Simulation summary

## WVO4 [I-4m2, no. 119]
PET-OMat-S (machine-learned potential) results
Hill shear modulus: 52.64 GPa
E_Hill: 142.8 GPa
C11: 321.4 GPa
C12: 160.2 GPa
C13: 98.83 GPa
C33: 200.2 GPa

## In2Ga3AlP6 [P3m1, no. 156]
PET-MAD-S 1.6 (machine-learned potential) results
Hill shear modulus: 41.09 GPa
E_Hill: 104.0 GPa
C11: 131.6 GPa
C12: 51.14 GPa
C13: 33.53 GPa
C33: 165.6 GPa

## Sr3ZrTiO7 [I4mm]
rigid-ion Morse (force field) results
Hill shear modulus: 71.74 GPa
E_Hill: 182.9 GPa
C11: 279.3 GPa
C12: 64.20 GPa
C13: 73.54 GPa
C33: 238.8 GPa

## Pb3C2Ge [P3m1, no. 156]
PET-OMat-S (machine-learned potential) results
Hill shear modulus: 18.71 GPa
E_Hill: 50.24 GPa
C11: 78.09 GPa
C12: 31.18 GPa
C13: 46.35 GPa
C33: 77.25 GPa

## AuCu2AsSe4 [P-42m]
PET-MAD-S 1.6 (machine-learned potential) results
Hill shear modulus: 15.06 GPa
E_Hill: 41.95 GPa
C11: 81.88 GPa
C12: 60.40 GPa
C13: 56.86 GPa
C33: 76.88 GPa

## VNi3Si8 [Cmmm]
PET-OMat-S (machine-learned potential) results
Hill shear modulus: 37.19 GPa
E_Hill: 102.2 GPa

## SrHfNi2Sb2 [R3m, no. 160]
SevenNet-0 (machine-learned potential) results
Hill shear modulus: 26.87 GPa
E_Hill: 71.41 GPa
C11: 120.5 GPa
C12: 62.07 GPa
C13: 48.35 GPa
C33: 83.73 GPa

## VFe2Al [Fm-3m, no. 225]
PBEsol results
Hill shear modulus: 148.2 GPa
E_Hill: 368.6 GPa
C11: 444.4 GPa
C12: 136.6 GPa
C44: 144.6 GPa
polycrystalline Poisson's ratio ν (Hill average): 0.243

## Hf3ZrC3O [Pmmm]
MACE-MPA-0 (machine-learned potential) results
Hill shear modulus: 162.0 GPa
E_Hill: 402.7 GPa
polycrystalline Poisson's ratio ν (Hill average): 0.243
longitudinal wave velocity of the polycrystalline aggregate: 6.495 km s⁻¹
transverse sound velocity vt of the polycrystalline aggregate: 3.786 km s⁻¹
elastic Debye temperature θD: 539.3 K

## NiP2O6 (nickel(II) metaphosphate) [P-31m, no. 162]
PBEsol results
remark: not the ground state
Hill shear modulus: 128.4 GPa
E_Hill: 319.4 GPa
C11: 525.6 GPa
C12: 174.6 GPa
C13: 79.23 GPa
C33: 277.2 GPa

## C (carbon) [Fd-3m, no. 227]
PBEsol results
Hill shear modulus: 513.2 GPa
E_Hill: 1105 GPa
C11: 1021 GPa
C12: 142.5 GPa
C44: 569.6 GPa
measured: shear modulus = 534.3 GPa (diamond, Brillouin scattering), Young's modulus = 1000 GPa (diamond), C11 = 1076 GPa (diamond, single crystal, 293 K, ultrasonic), C12 = 125 GPa (diamond, single crystal, 298 K, adiabatic), C44 = 576 GPa (diamond, 300 K)

## ordered PbGe0.5Si0.5O4 [Pm, no. 6]
MACE-MPA-0 (machine-learned potential) results
Hill shear modulus: 74.74 GPa
E_Hill: 192.9 GPa
polycrystalline Poisson's ratio ν (Hill average): 0.291
longitudinal wave velocity of the polycrystalline aggregate: 5.761 km s⁻¹
transverse sound velocity vt of the polycrystalline aggregate: 3.130 km s⁻¹
elastic Debye temperature θD: 458.4 K

## cubic zinc monosulfide
LDA results
Hill shear modulus: 37.33 GPa
E_Hill: 97.98 GPa
C11: 117.6 GPa
C12: 71.74 GPa
C44: 51.73 GPa
measured: shear modulus = 33 GPa (cubic, 293 K, polycrystal average from single-crystal data), Young's modulus = 75 GPa (zincblende), C11 = 104.62 GPa (β, single crystal), C12 = 62.7 GPa (zinc blende), C44 = 46.13 GPa (single crystal, 300 K)

## Ba2TiPbO6 [Fm-3m, no. 225]
SevenNet-l3i5 (machine-learned potential) results
Hill shear modulus: 76.77 GPa
E_Hill: 194.1 GPa
polycrystalline Poisson's ratio ν (Hill average): 0.264
longitudinal wave velocity of the polycrystalline aggregate: 5.831 km s⁻¹
transverse sound velocity vt of the polycrystalline aggregate: 3.300 km s⁻¹
elastic Debye temperature θD: 445.6 K

## ZrTa [Pm-3m]
PET-OMat-S (machine-learned potential) results
Hill shear modulus: 8.64 GPa
E_Hill: 25.29 GPa
total-energy difference E − E_P-3m1: -37.15 meV/atom
polycrystalline Poisson's ratio ν (Hill average): 0.464

## TiAgAl2 [P4/mmm, no. 123]
SevenNet-0 (machine-learned potential) results
Hill shear modulus: 25.35 GPa
E_Hill: 69.37 GPa
C11: 114.3 GPa
C12: 63.60 GPa
C13: 79.62 GPa
C33: 119.7 GPa

## hexagonal diamond Si [P63/mmc]
Tersoff (force field) results
Hill shear modulus: 51.96 GPa
E_Hill: 132.4 GPa
C11: 172.3 GPa
C12: 69.28 GPa
C13: 51.81 GPa
C33: 189.8 GPa
measured: Si (Fd-3m): shear modulus = 65.97 GPa (298 K, quasi-isotropic), Young's modulus = 169 GPa (single crystal, bulk crystal)

## Ga5AlPAs5 [Pm, no. 6]
GFN1-xTB (tight binding) results
Hill shear modulus: 28.87 GPa
E_Hill: 74.08 GPa
polycrystalline Poisson's ratio ν (Hill average): 0.283
empirically predicted hardness HV: 4.359 GPa
longitudinal wave velocity of the polycrystalline aggregate: 4.545 km s⁻¹
transverse sound velocity vt of the polycrystalline aggregate: 2.500 km s⁻¹

## Hf4C3N [Pm-3m, no. 221]
PET-MAD-S 1.6 (machine-learned potential) results
Hill shear modulus: 177.1 GPa
E_Hill: 419.7 GPa
C11: 517.4 GPa
C12: 74.45 GPa
C44: 152.4 GPa
polycrystalline Poisson's ratio ν (Hill average): 0.185

## wurtzite AlAs [P63mc]
GFN1-xTB (tight binding) results
Hill shear modulus: 27.42 GPa
E_Hill: 72.38 GPa
total-energy difference E − E_P63/mmc: 40.80 meV/atom
measured: AlAs (F-43m): shear modulus = 42.4 GPa, Young's modulus = 116 GPa

## Ag2Se (disilver selenide) [Fm-3m, no. 225]
r2SCAN results
Hill shear modulus: 3.63 GPa
E_Hill: 10.69 GPa
C11: 66.58 GPa
C12: 63.57 GPa
C44: 6.46 GPa
polycrystalline Poisson's ratio ν (Hill average): 0.472

## PbNbO3 [Pm-3m, no. 221]
MACE-MPA-0 (machine-learned potential) results
Hill shear modulus: 46.56 GPa
E_Hill: 128.3 GPa
C11: 269.1 GPa
C12: 129.0 GPa
C44: 35.23 GPa
polycrystalline Poisson's ratio ν (Hill average): 0.378

## Ga4Al2N3P3 [P3m1, no. 156]
PBEsol results
remark: doubtful
Hill shear modulus: 60.67 GPa
E_Hill: 154.7 GPa
C11: 196.5 GPa
C12: 61.63 GPa
C13: 70.07 GPa
C33: 238.1 GPa

## wurtzite aluminium antimonide
PBE results
Hill shear modulus: 28.36 GPa
E_Hill: 71.39 GPa
C11: 91.18 GPa
C12: 32.70 GPa
C13: 22.91 GPa
measured: AlSb (F-43m): shear modulus = 31.9 GPa; AlSb (zincblende, F-43m): Young's modulus = 79.4 GPa (isotropic polycrystal average)